First-principles data

Measurements on Na (Im-3m) find a shear modulus of 1.7 GPa (295 K, acoustic), a Young's modulus of 6.79 GPa (bcc), a C11 of 7.69 GPa (bcc, single crystal, 299 K) and a C12 of 6.25 GPa (single crystal, 298 K). With DFT (PBEsol), we obtain for Na (Im-3m) a density of states within about 0.2 eV of the Fermi level of 0.456 states/eV per atom, a mean Fermi velocity of 10.68 10⁵ m/s, a shear modulus (Hill average) of 2.76 GPa, a Young's modulus (Hill average) of 7.43 GPa, an elastic constant C11 of 8.86 GPa and an elastic constant C12 of 7.53 GPa.
With PBE+SOC, we obtain for antifluorite Mg₂Sn (Fm-3m, #225) (+3% biaxial strain in the (001) plane, other dimensions held) a density of states within about 0.2 eV of the Fermi level of 0.107 states/eV per atom.